Simulation summary

Ag₂Ni₃SbO₈ (R3̄m) | CHGNet 0.3.0 (machine-learned potential) | lowest optical phonon frequency at Γ (imaginary shown as negative) -333.9 cm⁻¹
Pb₃Zn₃TeS₂Se₃ (P31m) | PBE | lowest optical phonon frequency at Γ (imaginary shown as negative) 27.08 cm⁻¹
ordered GaSe₀.₈₇₅S₀.₁₂₅ (P3m1) | TASK (remark: doubtful) | m_e* 0.51 m0
HfSi2CGe2 (P3m1) | revPBE | ΔE_f 0.03 eV/atom
cubic SrZrO₃ | RPBE | mean atomic volume 14.9 Å3/atom; vs observed: SrZrO3 (Pnma): volume 13.79 Å³/atom (diffraction)
Ti₂MnOs (Fm3̄m), P = 3 GPa | SCAN | magnetic moment per atom 0.12 μB/atom
VWN₂Se₂ (P4/mmm), +1.5% equibiaxial strain in (001) | PBE+D3(BJ) | magnetic moment per atom 0.20 μB/atom
SrPbZr₂O₆ (I4̄2m), under biaxial strain of +3% in the (001) plane, other dimensions fixed | PBEsol | direction-averaged hole mass m_h (harmonic mean) 1.739 m0 | strain energy per atom 24.64 meV atom⁻¹ | mean in-plane stress σ_∥ (positive = tensile) 8.935 GPa
CoNiSi₄ (P4/mmm), -1.2% equibiaxial strain in (001) | GFN1-xTB (tight binding) | mean atomic volume 14.1 Å3/atom
LiScSTe (Pmm2) | PBEsol | maximum first-shell S–neighbour separation r_max 2.489 Å
ZrMoSe₂Te₂ (Cm), under uniaxial strain of +2% in the [001] direction, other dimensions fixed | PBE+D3(BJ) | average nearest-neighbour interatomic distance 2.660 Å | d_min(Se–first shell) 2.527 Å | maximum first-shell Se–neighbour separation r_max 2.645 Å
YNi₂B₂C (I4/mmm), uniaxial [001] strain of -3% | PBE | lattice parameter along the a axis 3.584 Å | cell parameter along the c axis 10.09 Å | density ρ 6.148 g/cc | average nearest-neighbour interatomic distance 1.855 Å | d_min(Y–first shell) 2.535 Å | maximum first-shell Y–neighbour separation r_max 2.535 Å; vs observed: unstrained YNi2B2C (I4/mmm): a = 3.533 Å (diffraction)
GeSb2S2Te2 (R3m) | LDA | mean atomic volume 25.0 Å3/atom
RuAl (Pm-3m), on the lattice of NiAl | PBEsol | average DOS within approximately ±0.2 eV of the Fermi level 0.654 states/eV per atom | Hill shear modulus 166.2 GPa | polycrystalline Young's modulus (Hill) 431.9 GPa | C11 530.6 GPa | C12 272.6 GPa | C44 196.9 GPa; vs observed: unstrained RuAl (Pm-3m): shear modulus 106 GPa (polycrystal, experimental column of Table 8); unstrained RuAl (B2, Pm-3m): Young's modulus 267 GPa
TaNb₂Ru₉ (P4/mmm), uniaxial [110] strain of -2.4% | PET-MAD-S 1.6 (machine-learned potential) | mean atomic volume 14.4 Å3/atom
Sr2ZrRuO6 (C2/m) | MACE-MPA-0 (machine-learned potential) (remark: without LO-TO splitting) | maximum zone-center phonon frequency (no LO-TO splitting) 715 cm⁻¹
NbW₃TiN₅ (P3m1) | PBE | density ρ 12.26 g/cc | average nearest-neighbour interatomic distance 2.176 Å | lattice parameter along the a axis 2.891 Å | cell parameter along the c axis 14.26 Å | Ti-site bond length averaged over the 6 nearest neighbours 2.198 Å
PbSn₂ (P2) | PBE+D3 (remark: doubtful) | average DOS within approximately ±0.4 eV of the Fermi level 0.492 states/eV per atom
PbSi3C4 (Pmm2) | GFN1-xTB (tight binding) | mean atomic volume 12.4 Å3/atom
Pb₂ZrSnO₆ (P4/mmm) | PBE | mean atomic volume 14.4 Å3/atom
chalcopyrite CdSiAs₂ (I4̄2d) | r²SCAN | direction-averaged hole mass m_h (harmonic mean) 0.158 m0 | melting point 1178 K; vs observed: melting point 850 °C (chalcopyrite)
scheelite-type AgReO₄ | PBEsol+U | m_e* 0.96 m0
ordered Ga₀.₅Al₁.₅O₃ (R3), +1.5% equibiaxial strain in (0001) | LDA | calculated band gap E_g 4.80 eV; vs observed: Ga0.5Al1.5O3 (alloy, R-3c): band gap 7.88 eV (film, XPS energy-loss onset)
ordered YIn₀.₅Ga₀.₅O₃ (P6̄m2), +3% equibiaxial strain in (0001) | PBEsol | m_e* 0.37 m0
ordered Ge₀.₅Si₂.₅N₄ (I4̄), P = 12 GPa | MACE-MPA-0 (machine-learned potential) | mean atomic volume 9.6 Å3/atom
Nb₂WCN₂ (P3m1), under uniaxial strain of +1.6% in the [0001] direction, other dimensions fixed | SevenNet-0 (machine-learned potential) | strain energy per atom 4.743 meV atom⁻¹ | tension-positive uniaxial stress 8.560 GPa
WReS₄ (P2₁/m) | PET-OMAD-S (machine-learned potential) (remark: doubtful: it includes the strain energy of another functional's geometry) | ΔE_f -0.64 eV/atom
GaS, sheet | PBE (remark: without LO-TO splitting) | maximum zone-center phonon frequency (no LO-TO splitting) 346 cm⁻¹
VTiN₂ (P3̄m1) | MACE-MPA-0 (machine-learned potential) | lowest optical phonon frequency at Γ (imaginary shown as negative) 159.3 cm⁻¹
ZrHfO4 (I-4m2), +1.5% biaxial strain in the (001) plane | r²SCAN | m_e* 0.65 m0
BaMn3SnO9 (P-6c2) | r²SCAN | magnetic moment per atom 0.64 μB/atom
K₂AgF₄ (C2/m) | optB88-vdW | mean atomic volume 16.7 Å3/atom; vs observed: K2AgF4 (Cmce): volume 17.95 Å³/atom (200 K, diffraction)